DFT results

Formula & Symmetry & experiment & Functional & Remark & Result \\
\hline
RuAsP & Pmn2$_1$ & - & PBEsol & doubtful & mean clamped-ion dielectric constant 21.30; n$_{avg}$ (long-wavelength limit, mean over directions) 4.616 \\
Zn4SeTe3 & Amm2 & - & PBEsol & doubtful & mean clamped-ion dielectric constant 9.090; n$_{avg}$ (long-wavelength limit, mean over directions) 3.015 \\
AgCuAl$_2$O$_4$ & P$\bar{6}$m2 & - & PBE+D4 & - & mean clamped-ion dielectric constant 5.672 \\
ordered MgI$_{0.75}$Br$_{1.25}$ & Cm & - & PBE+D3(BJ) & - & mean clamped-ion dielectric constant 3.748; n$_{avg}$ (long-wavelength limit, mean over directions) 1.936 \\
CaMg$_3$Se$_4$ & Pm$\bar{3}$m & - & PBEsol & - & mean clamped-ion dielectric constant 6.671; n$_{avg}$ (long-wavelength limit, mean over directions) 2.583; birefringence (n$_e$ − n$_o$) 0.000 \\
CeSnO$_4$ & I4$_1$/amd & - & PBE & - & mean clamped-ion dielectric constant 6.226 \\
ordered SrZr$_{0.5}$Ti$_{0.5}$O$_3$ & Fm$\bar{3}$m & - & PBE & - & mean clamped-ion dielectric constant 5.305; n$_{avg}$ (long-wavelength limit, mean over directions) 2.303; birefringence (n$_e$ − n$_o$) 0.000 \\
ordered Sn$_{0.75}$Si$_{0.25}$C & P$\bar{4}$3m & - & PBEsol & - & mean clamped-ion dielectric constant 9.267; n$_{avg}$ (long-wavelength limit, mean over directions) 3.044; birefringence (n$_e$ − n$_o$) 0.000 \\
NaLi$_2$Cu$_3$Cl$_6$ & P31m & - & PBE & doubtful & mean clamped-ion dielectric constant 3.401 \\
ordered Hf$_{0.5}$Zr$_{0.25}$Ti$_{0.25}$O$_2$ & I$\bar{4}$ & - & PBEsol & - & mean clamped-ion dielectric constant 5.574; n$_{avg}$ (long-wavelength limit, mean over directions) 2.361; birefringence (n$_e$ − n$_o$) -0.139 \\
ordered SnSi$_{1.5}$Ge$_{0.5}$N$_4$ & Pm & - & r2SCAN & - & mean clamped-ion dielectric constant 4.832; n$_{avg}$ (long-wavelength limit, mean over directions) 2.198 \\
zinc blende silver bromide & - & AgBr (Fm-3m): refractive index = 2.253 (at 589.3 nm); AgBr (phase not stated): electronic permittivity = 4.68 (at 5 K or lower) & r2SCAN+D3(BJ) & - & mean clamped-ion dielectric constant 4.046; n$_{avg}$ (long-wavelength limit, mean over directions) 2.012; birefringence (n$_e$ − n$_o$) 0.000 \\
Y$_2$Sc$_2$In$_2$GaN$_7$ & Imm2 & - & PBEsol & doubtful & mean clamped-ion dielectric constant 9.966; n$_{avg}$ (long-wavelength limit, mean over directions) 3.157 \\
K2BiSbO6 & R3 & - & PBE & - & mean clamped-ion dielectric constant 3.769; n$_{avg}$ (long-wavelength limit, mean over directions) 1.941 \\
ordered Mg$_{0.25}$Cd$_{0.5}$Zn$_{0.25}$S & Pm & - & r2SCAN+D4 & - & mean clamped-ion dielectric constant 4.935; n$_{avg}$ (long-wavelength limit, mean over directions) 2.221 \\
Cs4Br3Cl & Im-3m & - & PBEsol & - & mean clamped-ion dielectric constant 3.134; n$_{avg}$ (long-wavelength limit, mean over directions) 1.770; birefringence (n$_e$ − n$_o$) 0.000 \\
LuAlO$_3$ (LuAP) & R3c & LuAlO3 (Pnma): refractive index = 1.94 (single crystal, at 365 nm, Ce-activated) & PBE & - & mean clamped-ion dielectric constant 4.111; n$_{avg}$ (long-wavelength limit, mean over directions) 2.027; birefringence (n$_e$ − n$_o$) -0.038 \\
ordered ZnSe$_{0.5}$S$_{0.5}$ & P$\bar{4}$m2 & - & LDA & - & mean clamped-ion dielectric constant 6.769; n$_{avg}$ (long-wavelength limit, mean over directions) 2.602 \\
YScTa$_2$O$_8$ & P1 & - & PBEsol & - & mean clamped-ion dielectric constant 5.118; n$_{avg}$ (long-wavelength limit, mean over directions) 2.262 \\
ordered MgZnSn$_{0.5}$Si$_{0.5}$O$_4$ & Imm2 & - & r2SCAN & - & mean clamped-ion dielectric constant 3.628; n$_{avg}$ (long-wavelength limit, mean over directions) 1.905 \\
TlAlF$_4$ (thallium tetrafluoroaluminate) & P4/mmm & - & AM05 & - & mean clamped-ion dielectric constant 2.779; n$_{avg}$ (long-wavelength limit, mean over directions) 1.667; birefringence (n$_e$ − n$_o$) -0.111 \\
BeCdSn$_2$P$_4$ & I$\bar{4}$ & - & PBE & doubtful & mean clamped-ion dielectric constant 12.19; n$_{avg}$ (long-wavelength limit, mean over directions) 3.491 \\
NaLi$_3$PbO$_4$ & P$\bar{1}$ & - & PBEsol & - & mean clamped-ion dielectric constant 4.191; n$_{avg}$ (long-wavelength limit, mean over directions) 2.047 \\
K$_3$AgSe$_2$O$_8$ & P$\bar{3}$m1 & - & PBE & - & mean clamped-ion dielectric constant 3.022; n$_{avg}$ (long-wavelength limit, mean over directions) 1.738; birefringence (n$_e$ − n$_o$) -0.017 \\
BaSr3Te4 & Pm-3m & - & PBEsol & - & mean clamped-ion dielectric constant 6.295; n$_{avg}$ (long-wavelength limit, mean over directions) 2.509; birefringence (n$_e$ − n$_o$) 0.000 \\
ScIn$_2$Al$_2$GaN$_6$ & Cm & - & PBE & - & mean clamped-ion dielectric constant 6.295; n$_{avg}$ (long-wavelength limit, mean over directions) 2.509 \\
NaLiCO$_3$ (lithium sodium carbonate) & C2/m & - & PBEsol & - & mean clamped-ion dielectric constant 2.430; n$_{avg}$ (long-wavelength limit, mean over directions) 1.559 \\
Nb$_2$O$_5$ (niobium pentoxide) & C2/m & Nb2O5 (B, C2/c): refractive index = 2.64 (at 632.8 nm) & PBE & - & mean clamped-ion dielectric constant 4.211; n$_{avg}$ (long-wavelength limit, mean over directions) 2.052 \\
InAlO$_3$ & R$\bar{3}$c & - & PBEsol & - & mean clamped-ion dielectric constant 4.537; n$_{avg}$ (long-wavelength limit, mean over directions) 2.130; birefringence (n$_e$ − n$_o$) -0.031 \\
cristobalite-type BPO4 & I-4 & electronic permittivity = 2.7 (tetragonal I-4, single crystal, in the basal plane, 300 K, FTIR reflectivity), refractive index = 1.597 (high-cristobalite type, at 589 nm, mean index), size of the birefringence = 0.0052 (at 1014 nm) & PBEsol & - & mean clamped-ion dielectric constant 2.634; n$_{avg}$ (long-wavelength limit, mean over directions) 1.623; birefringence (n$_e$ − n$_o$) 0.007 \\
ordered Zr$_{0.5}$Ti$_{0.5}$O$_2$ & P2$_1$/m & Zr0.5Ti0.5O2 (Pbcn): refractive index = 2.2 (film, at 500 nm) & PBEsol & - & mean clamped-ion dielectric constant 6.122; n$_{avg}$ (long-wavelength limit, mean over directions) 2.474 \\
ordered Cd$_{0.25}$Mg$_{0.25}$Zn$_{0.5}$Te & Pm & - & PBEsol & doubtful & mean clamped-ion dielectric constant 7.935; n$_{avg}$ (long-wavelength limit, mean over directions) 2.817 \\